Simulation summary

Calculations on half-Heusler MnPtSn (+1% biaxial strain in the (111) plane) with GGA-PBEsol yield a lattice constant a of 6.135 Å, a density of 10.61 g/cm³, a mean distance to the nearest neighbour of 2.640 Å, a shortest distance from Mn to its first shell of neighbours of 2.636 Å, a longest distance from Mn to its first shell of neighbours of 2.664 Å and a strain normal to the (111) plane of -1.187 %. Experimentally, unstrained MnPtSn (F-43m) has a = 6.264 Å (diffraction). With GGA-PBEsol, we obtain for Cd3MnAs2I2 (P3m1) (-1% uniaxial strain along [1-100]) a lattice constant a of 4.434 Å, a lattice constant c of 14.84 Å, a density of 5.189 g/cm³, a mean distance to the nearest neighbour of 2.608 Å, a shortest distance from As to its first shell of neighbours of 2.398 Å and a longest distance from As to its first shell of neighbours of 2.576 Å. With GGA-PBE, we obtain for sodium oxide (Na2O) (P63/mmc) a lattice constant a of 3.903 Å, a lattice constant c of 6.227 Å, a density of 2.506 g/cm³, a mean distance to the nearest neighbour of 2.415 Å and a shortest distance from Na to another atom of 2.253 Å. In the lab, Na2O (Fm-3m) shows a density of 2.36 g/cm³. Calculations on In2Ga2Se3Te (Cm) (+1% biaxial strain in the (100) plane) with PBE+D3(BJ) yield a lattice constant a of 16.39 Å, a lattice constant b of 4.029 Å, a lattice constant c of 6.995 Å, a density of 5.332 g/cm³, a mean distance to the nearest neighbour of 2.564 Å and a shortest distance from Se to its first shell of neighbours of 2.484 Å. Calculations on CuIn4GaS8 (copper indium gallium sulfide) (F-43m) (-2% biaxial strain in the (111) plane) with GGA-PBE yield a lattice constant a of 10.61 Å, a density of 4.725 g/cm³, a mean distance to the nearest neighbour of 2.409 Å, a shortest distance from Cu to its first shell of neighbours of 2.313 Å, a longest distance from Cu to its first shell of neighbours of 2.328 Å and a strain normal to the (111) plane of 1.467 %. With GGA-PBE, we obtain for BaCd2CSe (P3m1) a lattice constant a of 4.276 Å, a lattice constant c of 7.701 Å, a density of 6.171 g/cm³, a mean distance to the nearest neighbour of 2.600 Å, a shortest distance from Se to its first shell of neighbours of 2.838 Å and a longest distance from Se to its first shell of neighbours of 2.838 Å. With GGA-PBE, we obtain for WVO4 (Pmn21) (+1.5% biaxial strain in the (010) plane) a lattice constant a of 2.881 Å, a lattice constant b of 9.396 Å, a lattice constant c of 4.865 Å, a density of 7.535 g/cm³, a mean distance to the nearest neighbour of 1.942 Å and a shortest distance from V to its first shell of neighbours of 1.915 Å. With GGA-PBE, we obtain for the Ru-Ni-Ga compound RuNiGa2 (P4/mmm) (at 6 GPa) a lattice constant a of 3.006 Å, a lattice constant c of 5.679 Å, a density of 9.681 g/cm³, a mean distance to the nearest neighbour of 2.549 Å and a mean distance from the Ni site to its 8 nearest neighbours of 2.542 Å. With GGA-PBE, we obtain for Sc4InAl3N8 (C2/m) (+0.5% uniaxial strain along [100]) a lattice constant a of 13.75 Å, a lattice constant b of 3.074 Å, a lattice constant c of 10.30 Å, a density of 4.768 g/cm³, a mean distance to the nearest neighbour of 2.129 Å and a shortest distance from Al to its first shell of neighbours of 2.057 Å. Calculations on manganese orthotellurate (Mn3TeO6) (R-3) with GGA-PBEsol yield a lattice constant a of 8.824 Å, a lattice constant c of 10.69 Å, a density of 5.366 g/cm³, a mean distance to the nearest neighbour of 1.994 Å, a shortest distance from O to its first shell of neighbours of 1.958 Å and a longest distance from O to its first shell of neighbours of 2.384 Å. In the lab, Mn3TeO6 (R-3) shows a = 8.867, c = 10.673 Å (rhombohedral, ceramic, hexagonal setting, diffraction) and a density of 5.31 g/cm³ (Mg3TeO6 type, X-ray density). With GGA-PBEsol, we obtain for Hf2Ta3C5 (hafnium tantalum carbide) (R-3m) (+2% biaxial strain in the (0001) plane) a lattice constant a of 3.244 Å, a lattice constant c of 38.56 Å, a density of 13.61 g/cm³, a mean distance to the nearest neighbour of 2.260 Å, a shortest distance from Ta to its first shell of neighbours of 2.247 Å and a longest distance from Ta to its first shell of neighbours of 2.254 Å. With GGA-PBEsol, we obtain for NaCoZr2F11 (sodium cobalt zirconium fluoride) (C2/m) (-1% uniaxial strain along [010]) a lattice constant a of 9.095 Å, a lattice constant b of 6.646 Å, a lattice constant c of 7.772 Å, a density of 3.729 g/cm³, a mean distance to the nearest neighbour of 2.031 Å and a shortest distance from F to its first shell of neighbours of 1.944 Å. Experiment gives NaCoZr2F11 (C2/m) a = 9.037, b = 6.7, c = 7.725 Å (diffraction, on the paper's own axes). With GGA-PBE, we obtain for zinc silicon nitride (ZnSiN2) (P21/c) (-1% biaxial strain in the (001) plane) a lattice constant a of 5.320 Å, a lattice constant b of 6.209 Å, a lattice constant c of 5.344 Å, a density of 4.575 g/cm³, a mean distance to the nearest neighbour of 1.813 Å and a shortest distance from Zn to its first shell of neighbours of 1.973 Å. With GGA-PBEsol, we obtain for Hf2TiNbN4 (Cmmm) (+0.5% biaxial strain in the (001) plane) a lattice constant a of 6.281 Å, a lattice constant b of 8.846 Å, a lattice constant c of 3.090 Å, a density of 10.71 g/cm³, a mean distance to the nearest neighbour of 2.183 Å and a shortest distance from N to its first shell of neighbours of 2.160 Å. With PBE+D3(BJ), we obtain for WMoS4 (tungsten molybdenum sulfide) (P-6m2) (+3.6% uniaxial strain along [0001]) a lattice constant a of 3.148 Å, a lattice constant c of 12.54 Å, a density of 6.297 g/cm³, a mean distance to the nearest neighbour of 2.405 Å, a shortest distance from W to its first shell of neighbours of 2.409 Å and a longest distance from W to its first shell of neighbours of 2.409 Å. With GGA-PBE, we obtain for K2ReCl3Br3 (R3m) a lattice constant a of 7.350 Å, a lattice constant c of 17.81 Å, a density of 3.651 g/cm³, a mean distance to the nearest neighbour of 2.702 Å, a shortest distance from Re to its first shell of neighbours of 2.373 Å and a longest distance from Re to its first shell of neighbours of 2.529 Å.